First-principles data

Q: What does PET-OMat-S (machine-learned potential) give for TaTiRu2Co2 (Imm2)?
A: The min. optical phonon freq. at Γ (imag. as negative) is -80.25 cm⁻¹.

Q: What does DFT-PBE give for Pr6MnPt7Cd16 (Fm-3m)?
A: The V/N is 21.9 Å³/atom.

Q: What does PBE+D3(BJ) give for ZrSnCl8 (P2) (remark: without LO-TO splitting)?
A: The highest phonon wavenumber at q = 0 (without LO–TO splitting) is 390 cm⁻¹.

Task: estimate the DFT-PBEsol result for EuPtBi (P-6m2) (under an applied pressure of 2 GPa).
Answer: theoretical bandgap 0.00 eV

Task: estimate the SevenNet-l3i5 (machine-learned potential) result for L12 Ni3Pt (Pm-3m).
Answer: V/N 12.2 Å³/atom

Task: estimate the DFT-PBE result for Pb2GeS3 (P-3m1) (+1.2% biaxial strain in the (0001) plane).
Answer: E(ε) − E(0) 1.876 meV atom⁻¹ and direction-averaged in-plane stress σ_ip (positive for tension) 1.021 GPa

Q: What does DFT-PBE give for In2AlAs3 (I-4m2) (-3.6% equibiaxial strain in (110), other strain components zero)?
A: The min. optical phonon freq. at Γ (imag. as negative) is 43.30 cm⁻¹.

Q: What does DFT-PBE give for AlNbO4 (Cmmm) (-1% biaxial strain in the (001) plane)?
A: The conduction-band effective mass is 0.88 m_e.

Q: What does revPBE give for HgSiBi2 (P3m1)?
A: The theoretical bandgap is 0.00 eV.

Q: What does GW (G₀W₀@PBE) give for cubic RbCdF3 (Pm-3m)?
A: The theoretical bandgap is 6.20 eV.

Q: What does DFT (LDA) give for Ga2Al2N3Sb (Pm) (-1.5% isotropic strain within the (001) plane)?
A: The V/N is 14.1 Å³/atom.

Task: estimate the DFT-PBEsol result for BC2N (P2221).
Answer: distance from nitrogen to the furthest atom in its first coordination sphere 1.582 Å

Q: What does HSE06@PBE give for GeSi5N8 (F-43m)?
A: The theoretical bandgap is 4.84 eV.

Q: What does DFT-PBEsol give for Co5Ge2Si3 (P4/mmm) (under an applied pressure of 6 GPa)?
A: The net magnetic moment μ is 0.25 μB/atom.

Task: estimate the DFT (LDA) result for Si2GeO6 (C2).
Answer: conduction-band effective mass 0.53 m_e

Task: estimate the DFT-PBEsol result for stannic oxide (I-42d).
Answer: ε_s 5.9
When SnO2 (cassiterite, P42/mnm) is measured, the static permittivity is 14 (natural mineral, dielectric-liquid separation method).

Q: What does DFT-r2SCAN give for MgAl2ZrO6 (P4/mmm)?
A: The ρ is 4.647 g/cm3, the average nearest-neighbor distance is 1.951 Å, the length of lattice vector a is 3.601 Å, the cell length c is 7.318 Å and the ⟨d_NN⟩ (Mg site, 12-fold coordination) is 2.650 Å.

Q: What does MACE-MPA-0 (machine-learned potential) give for Pt6TeSe5 (R32)?
A: The min. optical phonon freq. at Γ (imag. as negative) is 21.81 cm⁻¹.

Task: estimate the HSE06@PBE result for CdHgBe2S4 (P3m1) (uniaxial strain ∥ [0001]: -0.75%).
Answer: theoretical lowest direct bandgap 1.981 eV

Q: What does GW (G₀W₀@PBEsol) give for Sr2ZrTiO6 (P4/mmm)?
A: The theoretical lowest direct bandgap is 4.042 eV.

Q: What does optB86b-vdW give for Ta3Nb2VN6 (P3)?
A: The theoretical bandgap is 0.00 eV.

Q: What does WC give for Zr2TiVSi4 (Pmmm) (at 7.5 GPa)?
A: The DOS within ~0.2 eV of E_F is 0.515 states/eV per atom.

Task: estimate the GW (G₀W₀@PBE) result for AlPS4 (P-42c).
Answer: theoretical bandgap 4.01 eV

Q: What does DFT-PBE give for AuNiB (Pmn2_1)?
A: The ΔH_f is 0.18 eV per atom.

Q: What does MACE-MPA-0 (machine-learned potential) give for Li3RuC4 (Immm) (remark: doubtful: it relaxed to a cell whose proportions differ from the given one's by over 8%)?
A: The polycrystalline shear modulus in the Voigt-Reuss-Hill approximation is 28.96 GPa and the Young's modulus (Voigt–Reuss–Hill average) is 75.89 GPa.

Task: estimate the DFT-PBE result for Ti3S2 (R32) (remark: doubtful).
Answer: DOS within ~0.2 eV of E_F 0.562 states/eV per atom

Q: What does GFN1-xTB (tight binding) give for SnSi2 (C2/m)?
A: The V/N is 24.9 Å³/atom.

Q: What does HSE06@PBE give for PbSrSn2O6 (P-6m2) (under an applied pressure of 1.5 GPa)?
A: The theoretical bandgap is 4.09 eV.

Q: What does MACE-MPA-0 (machine-learned potential) give for niobium monocarbide (P6_3/mmc)?
A: The ΔH_f is -0.42 eV per atom.
Experimentally, NbC (face-centred cubic, Fm-3m) has a formation enthalpy of -140.6 kJ/mol.

Q: What does DFT-PBE give for B1 zirconium mononitride (-0.75% isotropic strain within the (001) plane)?
A: The ρ is 7.294 g/cm3, the average nearest-neighbor distance is 2.280 Å, the minimum distance from Zr to its nearest neighbors is 2.280 Å, the distance from zirconium to the furthest atom in its first coordination sphere is 2.305 Å and the relative change in the (001) interplanar spacing is 0.328 %.
In experiments on unstrained ZrN (cubic, Fm-3m), the density is 7.32 g/cm³ (293 K).

Task: estimate the DFT-PBEsol result for tetragonal hafnia (-1.2% isotropic strain within the (001) plane).
Answer: V/N 10.7 Å³/atom
Measurements on unstrained HfO2 (P21/c) find a volume of 11.53 Å³/atom (diffraction).

Task: estimate the r2SCAN+rVV10 result for boron nitride (Fmm2).
Answer: V/N 8.9 Å³/atom
Experimentally, BN (F-43m) has a volume of 5.91 Å³/atom (diffraction).